Simulation summary

Compound	Symmetry	Case	Method	Volume [Å³ per atom]	experimental value
CaNiSi2	Cmcm	-	PBE	17	-
Rb3Co2O5	P1, No. 1	-	r2SCAN+U	18	-
BaNi2Ga2	Cmcm, No. 63	-	r2SCAN+rVV10	20	-
LaCu4Zn	Cmmm, No. 65	-	r²SCAN	16	-
Tl2CuNiF6	P4/mmm, No. 123	-	r²SCAN	14	-
CuBS2	Pna2_1, No. 33	-	r²SCAN	14	-
KFeCoAs2	P4/nmm, No. 129	-	r²SCAN	20	-
CaNiF5	C2/m, No. 12	-	r2SCAN+U	13	-
Na2ZrS3	Imm2, No. 44	-	rev-vdW-DF2	21	-
cobalt phosphoselenide	P2_13, No. 198	-	r²SCAN	15	-
MnNbN	P4/nmm, No. 129	-	r²SCAN	12	-
strontium selenogallate	Cccm, No. 66	-	PBE	28	-
Ta2O3	R-3, No. 148	NM calculation	PBE	14	-
Sr3GeO5	I4cm, No. 108	-	r²SCAN	15	-
Li3ScBi2	P-3m1, No. 164	-	r²SCAN	21	-
CsRb2AuF4	P-3m1, No. 164	-	r²SCAN	25	-
copper indium selenide	P3m1, No. 156	-	r²SCAN	22	CuInSe2 (I-42d): volume = 24.24 Å³/atom (diffraction)
mercury thiochromite	Fd-3m, No. 227	-	PBE	20	-
Mg6PtO8	Fm-3m, No. 225	-	r2SCAN+rVV10	10	-
Rb2Tl5Br7	Immm	-	r2SCAN+rVV10	40	-
TbCo2Si2	I4/mmm	-	PBE	15	volume = 14.82 Å³/atom (diffraction)
CrSbF8	C2/c, No. 15	-	r2SCAN+U	17	-
Na3Sr3VAs4	P63mc	-	r²SCAN	28	-
Na3LiCl4	Pm-3m, No. 221	-	r²SCAN	21	-